First-principles data

Formula & Space group & System & Theory & Remark & Result & experimental value \\
\hline
InAl5As6 & P3m1 & - & DFT-PBEsol & - & a 4.064 Å; lattice constant c 19.92 Å; calculated density 4.075 g cm⁻³; average nearest-neighbor distance 2.468 Å & - \\
Li2TaNbO6 & R-3 & at 8 GPa & SevenNet-0 (machine-learned potential) & - & mean atomic volume 10.4 Å^3/atom & - \\
Ga3AlN4 & P-43m & -0.5% uniaxial strain along [111] & SevenNet-0+D3(BJ) (machine-learned potential) & - & mean atomic volume 11.2 Å^3/atom & - \\
PbSb & Fm-3m & on the lattice of PbBi & DFT-PBEsol & doubtful: the k-mesh, or the interpolation on it, may be too coarse & electronic DOS in a window of about ±0.2 eV centered on the Fermi energy 0.841 states/eV per atom; ⟨vF⟩ 10.58 10⁵ m/s & - \\
HgMg3S3Se & P3m1 & - & GW (G₀W₀@PBE) & - & computed band-gap energy 2.15 eV & - \\
ordered MoS0.5Se1.5 & - & nanosheet, +1% uniaxial strain along a shortest lattice vector & SevenNet-0 (machine-learned potential) & - & energy difference ΔE with respect to the unstrained lattice 0.654 meV/atom; in-plane uniaxial stress (+ tensile, − compressive) 0.669 N/m & - \\
CuCrO2 & C2/m & - & HSE03 & - & magnetic moment 0.00 Bohr magnetons per atom & - \\
Ga5AlAs6 & P3m1 & -0.8% uniaxial strain along [1-100] & DFT-PBE & - & hole effective mass (harmonic mean over directions) 0.060 m₀; energy difference ΔE with respect to the unstrained lattice 0.500 meV/atom; axial stress under uniaxial loading (tensile positive) -0.835 GPa & - \\
KMgF3 fluoroperovskite & - & +3.6% biaxial strain in the (001) plane & PBEsol+D3(BJ) & without LO-TO splitting & highest optical phonon frequency at Γ 554 cm-1 & unstrained KMgF3 (Pm-3m): highest zone-centre phonon = 456.7 cm⁻¹ (single crystal, infrared reflectivity at room temperature) \\
MgZn3O4 & R3m & -0.5% biaxial strain in the (10-10) plane & DFT-PBE & - & mean atomic volume 12.3 Å^3/atom & - \\
CoCu3Al8 & C2 & +0.5% biaxial strain in the (001) plane & DFT-PBEsol & - & mean atomic volume 14.2 Å^3/atom & - \\
CdHgTe2 & P-4m2 & -2% uniaxial strain along [100] & PET-MAD-S 1.6 (machine-learned potential) & - & mean atomic volume 35.2 Å^3/atom & - \\